First-principles data

Q: What does HSE06+BSE give for La3LuSc2O9 (space group P3m1) ((0001) in-plane biaxial strain of -3%)?
A: The refractive index n at 589 nm with electron-hole interaction is 2.185.

Task: estimate the optB86b-vdW result for Ta3Nb2CrC6 (space group P3m1) (-4.5% uniaxial deformation along [1-100]).
Answer: total magnetic moment per atom 0.1 μB/atom

Task: estimate the PET-OMat-S (machine-learned potential) result for Zr8Co3Cu (space group C222).
Answer: volume 19 Å³ per atom

Q: What does LDA (VWN) give for RhNiCu2Al4 (space group Imma)?
A: The density of states N(E) averaged over approximately E_F ± 0.4 eV is 0.303 states/eV per atom.

Q: What does PET-OMAD-S (machine-learned potential) give for Ta5Rh (space group Cmmm)?
A: The polycrystalline shear modulus in the Voigt-Reuss-Hill approximation is 63.46 GPa, the modulus of elasticity (Hill average) is 172.4 GPa, the Poisson's ratio (Hill) is 0.358, the aggregate compressional wave velocity V_P is 4.176 km s⁻¹, the isotropic aggregate V_S is 1.961 km s⁻¹ and the elastic Debye temperature θ_D is 256.1 K.

Task: estimate the BEEF-vdW result for Ru4RhNi (space group P3m1) (at 2.5 GPa).
Answer: density of states N(E) averaged over approximately E_F ± 0.2 eV 1.112 states/eV per atom

Task: estimate the r2SCAN+rVV10 result for Ir5Ni3 (space group I-4m2).
Answer: density of states N(E) averaged over approximately E_F ± 0.2 eV 1.564 states/eV per atom

Q: What does rVV10 give for NbTi2Te6 (space group C2/m)?
A: The volume is 29 Å³ per atom.

Task: estimate the HSE06 hybrid DFT result for Pd4Ge (space group P4/nbm) (remark: doubtful).
Answer: density of states N(E) averaged over approximately E_F ± 0.2 eV 0.323 states/eV per atom

Q: What does rev-vdW-DF2 give for hafnium trisulfide (space group Cmcm) ((010) in-plane biaxial strain of +1%)?
A: The ΔE vs. the undeformed cell is 1.741 meV atom⁻¹ and the average in-plane stress (σ_xx + σ_yy)/2 (tensile > 0) is 1.459 GPa.

Task: estimate the SCAN result for CsAlAsH (space group P3m1).
Answer: electron effective mass m* 0.21 mₑ

Q: What does HISS give for WPd4 (space group I4/m)?
A: The density of states N(E) averaged over approximately E_F ± 0.2 eV is 0.484 states/eV per atom.

Task: estimate the rev-vdW-DF2 result for As2S2Se (space group R3m).
Answer: volume 21 Å³ per atom

Q: What does r2SCAN+rVV10 give for Sc3Ag2Cu (space group P-3m1)?
A: The density of states N(E) averaged over approximately E_F ± 0.4 eV is 0.777 states/eV per atom.

Q: What does HSE06 hybrid DFT give for CuNiO2 (space group I4_122)?
A: The volume is 10 Å³ per atom.

Q: What does DFT (PBEsol) give for Tl3SeO3F3 (space group R3m) (remark: doubtful: two programs disagree under PBEsol)?
A: The energy at which optical absorption first reaches 10 per micrometre is 1.748 eV, the index of refraction at 589 nm is 2.508 and the extinction coefficient at 589 nm is 1.149.

Task: estimate the TM result for Ti3Pt2Ni (space group P2_1/m).
Answer: density of states N(E) averaged over approximately E_F ± 0.4 eV 0.915 states/eV per atom

Q: What does r2SCAN+D3(BJ) give for InAsS (space group C2/m) (in the unit cell of InSbS)?
A: The mean nearest-neighbor separation is 2.567 Å and the average nearest-neighbor distance at the 3-coordinate As site is 2.606 Å.

Task: estimate the DFT (PBEsol) result for tetragonal BaTiO3 (space group P4mm) (-2.4% uniaxial strain along [110]) (remark: without LO-TO splitting).
Answer: maximum zone-center phonon frequency (no LO-TO splitting) 533 cm-1
In the lab, unstrained BaTiO3 (tetragonal perovskite, P4mm) shows a highest zone-centre phonon of 520 cm⁻¹ (powder, 300 K, Raman spectroscopy).

Q: What does WC give for quaternary Heusler CrFeCoGe (space group F-43m)?
A: The volume is 11 Å³ per atom.

Task: estimate the PBEsol0 result for ZrPt2Se6 (space group C2/m) ((001) in-plane biaxial strain of -1.2%).
Answer: calculated minimum direct band gap 1.796 eV

Task: estimate the WC result for LaLiCdAs2 (space group P3m1) (+1.5% biaxial (0001) strain at constant perpendicular cell length).
Answer: hole effective mass (harmonic mean over directions) 0.227 mₑ

Task: estimate the r2SCAN meta-GGA result for Hf8NiCo3 (space group P4/mmm) (+1.5% biaxial strain in the (001) plane).
Answer: calculated bandgap energy 0.0 eV

Task: estimate the DFT (PBEsol) result for Bi2TeO6 (space group Cmce) (at 6 GPa).
Answer: volume 13 Å³ per atom